Q: What does r2SCAN+U give for tetragonal Sr2Fe2O5 in P4/mmm?
A: The V/N is 13.0 A^3/atom.
When Sr2Fe2O5 (Ima2) is measured, the volume is 13.57 Å³/atom (diffraction).

Q: What does r2SCAN meta-GGA give for triclinic CrReO6 in P1?
A: The bulk modulus B is 36 GPa.

Task: estimate the r2SCAN meta-GGA result for tetragonal TlCrF4 in P4/mmm.
Answer: theoretical density 5.94 g cm⁻³ and E_coh per atom 4.25 eV per atom

Task: estimate the DFT (PBE) result for hexagonal Dy5Tl4 in P6_3/mcm (remark: 4f moments left out).
Answer: net spin moment 0.00 μB/atom